Computed values

Formula & Symmetry & Case & Theory & Remark & Result & experimental value \\
\hline
zincblende molybdenum mononitride & - & - & DFT-LDA & - & V/N 11.9 Å³ per atom & MoN (P63mc): volume 10.01 Å³/atom (diffraction) \\
ordered In$_{0.5}$Al$_{0.5}$P & P3m1 & +1% biaxial strain in the (11-20) plane & DFT (PBEsol) & - & lowest zone-center optical phonon frequency (negative if imaginary) 74.30 1/cm; average high-frequency dielectric constant 9.444; static refractive index n(0) averaged over directions 3.073 & In0.5Al0.5P (alloy, F-43m): refractive index 2.9251 (film, at 1735.21 nm, spectroscopic ellipsometry at 1.735 µm) \\
TaNb$_2$C$_3$ (tantalum niobium carbide) & Immm & -1.2% biaxial strain in the (100) plane & PW91 & - & theoretical bandgap 0.00 eV & - \\
wurtzite AlN & P63mc & - & r2SCAN+D3(BJ) & - & lowest zone-center optical phonon frequency (negative if imaginary) 249.6 1/cm; average high-frequency dielectric constant 4.186 & electronic permittivity 4.6 \\
Al$_4$C$_2$Ge & R3m & at 16 GPa & DFT-LDA & - & a 3.102 Å; unit-cell parameter c 31.03 Å; theoretical density 3.942 g/cm³; avg. NN distance r$_{NN}$ 2.026 Å; shortest center-to-vertex distance in the Ge coordination polyhedron 2.397 Å; largest Ge–ligand distance in the first coordination shell 2.397 Å & - \\
Ca-Mn-Pb compound CaMn$_2$Pb$_2$ & I4/mmm & - & DFT (PBE) & not the ground state & electronic density of states near the Fermi level (within about 0.2 eV) 0.817 states/eV per atom; spin polarization near the Fermi level -37.56 %; largest atomic spin magnetic moment 3.679 Bohr magnetons & - \\
CaCu5-type LaCo$_5$ & P6/mmm & - & PW91 & - & net spin moment 1.17 μ_B/atom & saturation moment per atom 1.18 μB (CaCu5 type, 4.2 K) \\
Sr$_2$MnFeO$_6$ (strontium manganese iron oxide) & P4/mmm & - & DFT (PBEsol) & - & net spin moment 0.67 μ_B/atom & - \\